Crystal & Symmetry & System & Functional & Remark & Result & expt. \\
\hline
β-indium(II) selenide & - & under biaxial strain of +1% in the (0001) plane & PBE+D3(BJ) & - & total energy per atom referenced to zero strain 1.184 meV atom⁻¹; mean biaxial stress (tension positive) 0.714 GPa & - \\
Al$_{7}$Cu$_{2}$Ru$_{5}$ & P4/mmm, no. 123 & ε$_{biax}$ = +2.4% in the (001) plane, all other strains zero & PET-OMat-S (machine-learned potential) & - & total energy per atom referenced to zero strain 17.70 meV atom⁻¹; mean biaxial stress (tension positive) 8.314 GPa & - \\
GaInAsSb & Pmm2, no. 25 & - & PET-OMat-S (machine-learned potential) & - & formation energy -0.2 eV per atom & - \\
SnTiBa$_{2}$O$_{6}$ & P4/mmm, no. 123 & - & DFT-PBEsol & - & volume per atom 13 Å3/atom & - \\
Pb2FeTaO6 & P4/mmm & +2.4% biaxial strain in the (001) plane, other dimensions held & DFT-HSE06 & not the ground state & net magnetization 0.5 μ_B/atom & - \\
TiBaO$_{2}$S & Pm, no. 6 & - & DFT-r2SCAN & doubtful: it includes the strain energy of another functional's geometry & formation energy -2.8 eV per atom & - \\
PtNi3Ge2Si2 & Pm & +3.6% biaxial strain in the (100) plane & DFT-PBEsol & - & lattice constant a 5.118 Å; b 3.581 Å; lattice parameter c 5.990 Å; ρ 8.663 g/cc; average nearest-neighbor distance ⟨d$_{NN}$⟩ 2.337 Å; shortest Ge–neighbor distance in the first coordination shell 2.393 Å & - \\
Sr$_{3}$O$_{2}$S & P$\bar{3}$m1, no. 164 & - & AM05 & - & calculated smallest direct gap 2.671 eV & - \\
Zr$_{3}$Se$_{4}$S$_{2}$ & - & two-dimensional (2D) nanosheet & HSE06@PBE & - & EA 4.7 eV & - \\
PbZnSeTe & R3m & - & SevenNet-0 (machine-learned potential) & - & formation energy -0.5 eV per atom & - \\
ZnHg$_{2}$MgO$_{4}$ & Pmmm, no. 47 & P = 16 GPa & DFT-r2SCAN & - & longest Mg–X distance (X = first-shell neighbor) 2.246 Å; ΔV/V$_{0}$ -8.326 % & - \\
lanthanum yttriate (LaYO$_{3}$) & P3m1, no. 156 & under biaxial strain of -1.2% in the (11$\bar{2}$0) plane & GW (G₀W₀@PBE) & - & calculated smallest direct gap 5.875 eV & - \\
ZrVN2 & Pmm2 & - & DFT-r2SCAN & - & formation energy -1.3 eV per atom & - \\
L12 Ni3Pt & Pm-3m & - & DFT (LDA) & doubtful & avg. Fermi velocity v$_{F}$ 2.399 10⁵ m/s & - \\
Ni$_{2}$As$_{2}$S$_{3}$Se$_{3}$ & R3, no. 146 & lattice parameters set to Ni$_{2}$P$_{2}$S$_{3}$Se$_{3}$ values & optB88-vdW & - & N(E) within ~0.2 eV of E$_{F}$ 0.734 states/eV per atom & - \\
B3P2As & I-4m2 & - & MACE-MPA-0+D3(BJ) (machine-learned potential) & - & lowest zone-center optical phonon frequency (negative if imaginary) 192.9 1/cm & - \\
ZnCd$_{6}$STe$_{6}$ & Cm, no. 8 & under biaxial strain of +0.5% in the (100) plane & HSE06@PBE & - & calculated bandgap 1.4 eV & - \\
AlBNAs & R3m, no. 160 & under biaxial strain of -0.75% in the (0001) plane & DFT-PBEsol & without LO-TO splitting & highest Γ-point phonon frequency 869 1/cm & - \\
TiZrSr$_{2}$O$_{6}$ & P4/mmm, no. 123 & - & PBE0 & - & calculated smallest direct gap 4.777 eV & - \\
B2 RuAl & Pm-3m & -3% uniaxial strain along [001] & PET-OMAD-S (machine-learned potential) & - & volume per atom 13 Å3/atom & unstrained RuAl (Pm-3m): volume 13.39 Å³/atom (diffraction) \\
AlAg & Pm, no. 6 & under biaxial strain of +1.5% in the (001) plane & DFT-r2SCAN & - & N(E) within ~0.2 eV of E$_{F}$ 0.269 states/eV per atom; total energy per atom referenced to zero strain 3.593 meV atom⁻¹; mean biaxial stress (tension positive) 2.277 GPa & - \\
ZnAuMn$_{2}$ & P4/mmm, no. 123 & - & SevenNet-0 (machine-learned potential) & not the ground state; without LO-TO splitting & highest Γ-point phonon frequency 200 1/cm & - \\
Mn$_{3}$S$_{2}$Se & I$\bar{4}$m2, no. 119 & under biaxial strain of -1.2% in the (001) plane & DFT-PBE & not the ground state & net magnetization 2.5 μ_B/atom & - \\
Zn$_{2}$CdO$_{3}$ & P3m1, no. 156 & - & DFT-r2SCAN & - & formation energy -1.4 eV per atom & - \\
ordered MgS$_{0.5}$Se$_{0.5}$ & P3m1, no. 156 & - & DFT-PBEsol & - & formation energy -1.3 eV per atom & - \\
TiZr$_{2}$GeO$_{8}$ & Cm, no. 8 & - & DFT-r2SCAN & - & lattice constant a 12.52 Å; b 3.852 Å; lattice parameter c 6.855 Å; ρ 4.519 g/cc; average nearest-neighbor distance ⟨d$_{NN}$⟩ 1.889 Å; conventional unit-cell parameter β 106.6 ° & - \\
CoBiLi$_{2}$O$_{4}$ & Cm, no. 8 & - & PBE+U & - & lattice constant a 20.19 Å; b 3.199 Å; lattice parameter c 5.617 Å; conventional unit-cell parameter β 97.10 ° & - \\
RuRh2CoAl4 & P4mm & -1.5% biaxial strain in the (001) plane & DFT-PBEsol & - & lattice constant a 2.898 Å; lattice parameter c 11.87 Å; ρ 7.890 g/cc; average nearest-neighbor distance ⟨d$_{NN}$⟩ 2.511 Å; shortest Co–neighbor distance in the first coordination shell 2.455 Å; longest Co–X distance (X = first-shell neighbor) 2.496 Å & - \\
NiCo$_{4}$V$_{9}$Si$_{8}$ & Immm, no. 71 & - & DFT-PBE & - & lattice constant a 3.527 Å; b 8.401 Å; lattice parameter c 18.75 Å & - \\
SnSi$_{3}$C$_{2}$Ge$_{2}$ & P3m1, no. 156 & - & DFT (LDA) & doubtful: it includes the strain energy of another functional's geometry & formation energy 0.2 eV per atom & - \\
Na3Ag2Cl5 & C2/m & +1.5% uniaxial strain along [001] & AM05 & - & volume per atom 22 Å3/atom & - \\
α-caesium lead bromide & - & under biaxial strain of +1.5% in the (001) plane & GW (G₀W₀@PBE) & - & calculated smallest direct gap 2.286 eV & - \\